DFT results

Task: estimate the PBE0@PBE result for a free-standing 2D crystal of Ge$_2$SeTe (Pmc2$_1$) (3-layer stack) (remark: doubtful).
Answer: ionization energy 4.5 eV

Task: estimate the LDA result for a layered perovskite KLaO$_4$Ti(100) slab (thickness t = 9.5 Å).
Answer: ionization energy 4.8 eV

Q: What does PBE give for a CdMg$_2$O$_4$Zn(11-20) slab (R3m) (thickness t = 7.8 Å)?
A: The ionization energy is 5.8 eV.

Task: estimate the PBE result for a free-standing 2D crystal of SSeW (Pm) (4-layer stack) (remark: doubtful).
Answer: ionization energy 4.3 eV

Q: What does PBE give for an AlAs$_2$Ga$_3$Sb$_2$(11-20) slab (P3m1) (thickness t = 10.5 Å)?
A: The ionization energy is 4.8 eV.

Q: What does r2SCAN give for a free-standing 2D crystal of ε-indium monoselenide (1-layer)?
A: The ionization energy is 6.3 eV.

Q: What does HSE06@PBE give for a lutetium tantalate(001) slab (P2/c) (thickness t = 7.9 Å)?
A: The ionization energy is 7.6 eV.

Q: What does LDA give for a silver indium telluride chalcopyrite(110) slab (thickness t = 6.7 Å)?
A: The ionization energy is 5.4 eV.

Task: estimate the PBE+D3(BJ) result for a free-standing 2D crystal of Ga$_2$SeTe (R3m) (4-layer stack) (remark: doubtful).
Answer: ionization energy 4.2 eV

Task: estimate the revPBE+D3(BJ) result for a free-standing 2D crystal of In$_6$SSe$_3$Te$_2$ (Cm) (2-layer stack) (remark: doubtful).
Answer: ionization energy 5.3 eV

Task: estimate the LDA result for a GeSi$_3$(100) slab (Fmm2) (H-passivated thin film, t = 7.8 Å).
Answer: ionization energy 4.7 eV

Task: estimate the PW91 result for a rutile titanium dioxide(001) slab (P4$_2$/mnm) (thickness t = 5.9 Å).
Answer: ionization energy 7.0 eV
In the lab, the (001) surface of TiO2 (P42/mnm) shows an ionisation energy of 7.36 eV (single crystal, (001) face, photoelectron spectroscopy).